{"formula": "In₆Au₂AgNi₃", "sg": "No. 148", "case": "(0001) in-plane biaxial strain of +1.5%", "xc": "PET-MAD-S 1.6 (machine-learned potential)", "volume per atom [Å^3/atom]": 20.1}
{"formula": "AlInSc₄", "sg": "No. 187", "xc": "PET-MAD-S 1.6 (machine-learned potential)", "volume per atom [Å^3/atom]": 22.2}
{"formula": "SnBaF₆", "sg": "No. 166", "case": "uniaxial strain ε = -2% along [11-20]", "xc": "DFT (PBEsol)", "volume per atom [Å^3/atom]": 14.9}
{"formula": "Mg5HgO6", "sg": "C2/m", "xc": "MACE-MPA-0 (machine-learned potential)", "volume per atom [Å^3/atom]": 10.5}
{"formula": "AuAg₃Ca₄P₄", "sg": "No. 44", "xc": "DFT (PBEsol)", "volume per atom [Å^3/atom]": 20.2}
{"formula": "Au₂Rb₂SeS", "sg": "No. 38", "xc": "r2SCAN+D3(BJ)", "volume per atom [Å^3/atom]": 30.2}
{"formula": "Sc2SeS", "sg": "R3m", "xc": "r2SCAN+rVV10", "volume per atom [Å^3/atom]": 18.8}
{"formula": "BaCO₃", "sg": "No. 40", "xc": "DFT (PBEsol)", "volume per atom [Å^3/atom]": 15.9, "observed": "BaCO3 (Pnma): volume = 15.23 Å³/atom (298 K, diffraction)"}
{"formula": "Al₂GaN₃", "sg": "No. 139", "xc": "DFT (PBEsol)", "volume per atom [Å^3/atom]": 8.7}
{"formula": "MgCdGe2Bi4", "sg": "I-4", "xc": "DFT (PBEsol)", "volume per atom [Å^3/atom]": 34.1}
{"formula": "Al₄CaO₇", "sg": "No. 15", "xc": "DFT (r2SCAN)", "volume per atom [Å^3/atom]": 12.4, "observed": "volume = 12.42 Å³/atom (295 K, diffraction)"}
{"formula": "ZnCdCuO₃", "sg": "No. 164", "xc": "DFT (PBEsol)", "volume per atom [Å^3/atom]": 10.6}
{"formula": "TlLi₂AsTe₄", "sg": "No. 121", "xc": "DFT (LDA)", "remark": "doubtful: it relaxed to a cell whose proportions differ from the given one's by over 8%", "volume per atom [Å^3/atom]": 28.1}
{"formula": "TiSe₂", "sg": "No. 186", "case": "(0001) in-plane biaxial strain of -1.6%", "xc": "optB88-vdW", "volume per atom [Å^3/atom]": 22.4, "observed": "unstrained TiSe2 (P-3m1): volume = 21.80 Å³/atom (diffraction)"}
{"formula": "BeHgZnSe3", "sg": "Imm2", "xc": "hybrid DFT (HSE06)", "volume per atom [Å^3/atom]": 22.8}
{"formula": "NiCu3In2", "sg": "P-3m1", "case": "+2.4% biaxial strain in the (10-10) plane", "xc": "MACE-MPA-0 (machine-learned potential)", "volume per atom [Å^3/atom]": 15.1}
{"formula": "Zn₂AuTi", "sg": "No. 123", "xc": "hybrid DFT (HSE06)", "volume per atom [Å^3/atom]": 15.8}
{"formula": "RhAl7", "sg": "P4/mmm", "xc": "DFT (r2SCAN)", "volume per atom [Å^3/atom]": 15.1}
{"formula": "Nb₂Zr₃HfN₆", "sg": "No. 187", "xc": "DFT (r2SCAN)", "volume per atom [Å^3/atom]": 11.5}
{"formula": "K₃Rb₃TeS₂Se₃", "sg": "No. 146", "case": "uniaxial strain ε = -0.75% along [1-100]", "xc": "DFT (r2SCAN)", "volume per atom [Å^3/atom]": 37.1}
{"formula": "LiScO₂", "sg": "No. 194", "xc": "DFT (PBEsol)", "volume per atom [Å^3/atom]": 12.4}
{"formula": "LiCa2PO", "sg": "P4/mmm", "xc": "PBEsol+D3", "volume per atom [Å^3/atom]": 16.6}
{"formula": "NbSe", "sg": "No. 194", "xc": "PET-MAD-S 1.6 (machine-learned potential)", "volume per atom [Å^3/atom]": 17.6}
{"formula": "AgAuAl2Se4", "sg": "I-4", "xc": "hybrid DFT (HSE06)", "volume per atom [Å^3/atom]": 24.5}